Calculated properties

* MgLuAlO4 [R3m]: HSE06 calculated largest gap near E_F 5.527 eV, calculated gap between the highest occupied and lowest unoccupied levels 5.527 eV
* Ti2Ir3Rh3 [P-6m2], substitutional Mn impurity at the Ti site (site 2 of 2), 1 in 6: r2SCAN+rVV10 substitution energy E_sub 1.86 eV
* face-centered cubic cobalt, substitutional Hf impurity, 1 in 27: r2SCAN unit-cell parameter a 3.550 Å, mean dopant–neighbour distance over the 12 closest atoms 2.584 Å, change in average atomic volume 3.254 %
* La6P5S [C2/m]: MACE-MPA-0 (machine-learned potential) (remark: without LO-TO splitting) ω_max(Γ) 259 cm^-1
* MgAl2O4 (magnesium aluminum oxide) [Cmcm], substitutional Ta impurity at the Mg site, 1 in 10: Hartree-Fock cell spin magnetic moment 1 Bohr magnetons, largest local spin magnetic moment μ_spin 0.588 Bohr magnetons
* Cd7Se5Te2 [I-4m2], neutral Se vacancy (site 3 of 3), 28-atom cell, from the pure elements: r2SCAN defect formation enthalpy ΔH_f 2.72 eV
* Au3Cu12Zn10Ag2 [C2], far pair: r2SCAN (remark: doubtful) DOS within ~0.4 eV of E_F 0.296 states/eV per atom, pair interaction energy (negative = attractive) -0.062 eV
* Ag4C4N4TeS3 [Pm]: r2SCAN effective mass of electrons 0.84 m0
* NiAgCu2 [I4/mmm], neutral missing Cu atom, 32-atom cell: r2SCAN average outward breathing displacement of the defect's nearest neighbours -0.010 Å, maximum host-atom displacement 0.123 Å
* PdAu2Sn2Sb2 [C2/m], (110) face, 3.9 Å film: r2SCAN DOS within ~0.2 eV of E_F 0.240 states/eV per atom
* BaPdCl4 [Pbcn]: HSE06 calculated minimum direct energy gap 3.105 eV
* RuTlTeO6 [P312], neutral Cu interstitial, 27-atom cell, from the pure elements: BEEF-vdW (remark: doubtful: it includes the strain energy of another functional's geometry) defect formation enthalpy ΔH_f 1.05 eV
* CaP [P-62m]: r2SCAN+D4 lowest photon energy hν with α ≥ 10 μm⁻¹ 2.084 eV, reflectivity R(λ = 589 nm) 32.86 %, refractive index at 589 nm 3.602, k (589 nm) 0.530, refractive index at 193 nm 1.356, k (193 nm) 1.846
* Sr2AgSbO6 [I4/m]: LDA E_form -2.12 eV per atom
* HfNbSe3Te [Pm]: LDA (remark: doubtful: it includes the strain energy of another functional's geometry) E_form -0.96 eV per atom
* Al2O3 [Pm], Cl substituting for O (site 8 of 9), 1 in 18: MS-PBEl cell spin magnetic moment 1 Bohr magnetons, largest local spin magnetic moment μ_spin 0.089 Bohr magnetons
* UBiTe [P4/nmm]: PBEsol DOS within ~0.2 eV of E_F 2.590 states/eV per atom, spin polarization P close to the Fermi level 85.85 %, largest local spin magnetic moment μ_spin 2.394 Bohr magnetons
* Nb2IrAl3 [P63/mmc], (10-10) face, 4.5 Å film: HSE06 (remark: doubtful: it includes the strain energy of another functional's geometry) E_surf 2.08 J/m2
* GaBAs2 [I-42d], neutral Ga interstitial, 64-atom cell: r2SCAN maximum host-atom displacement 2.201 Å
* WSSe [P-6m2], substitutional Br impurity at the S site, 1 in 8: MACE-MPA-0+D3(BJ) (machine-learned potential) substitution energy E_sub 0.90 eV
* pyroxene-type BiGaO3, substitutional Cd impurity at the Bi site, 1 in 8: LDA (remark: doubtful: it includes the strain energy of another functional's geometry) substitution energy E_sub 1.68 eV
* Au3Cu [Pmmn]: EAM (force field) volume 15.8 Å3/atom [experiment: Au3Cu (Pm-3m): volume 15.58 Å³/atom (diffraction)]
* IrPdGe2 [Pmn21], (100) face, 5.4 Å film: r2SCAN mean nearest-neighbour distance 2.436 Å, extent of the slab's atomic coordinates along the surface normal 3.593 Å, minimum nearest-neighbour distance 2.400 Å
* YMn2Ge2 [I4/mmm]: HISS DOS within ~0.4 eV of E_F 0.224 states/eV per atom, spin polarization P close to the Fermi level -27.48 %, largest local spin magnetic moment μ_spin 4.198 Bohr magnetons [experiment: ordered moment 2.95 μB (for Mn)]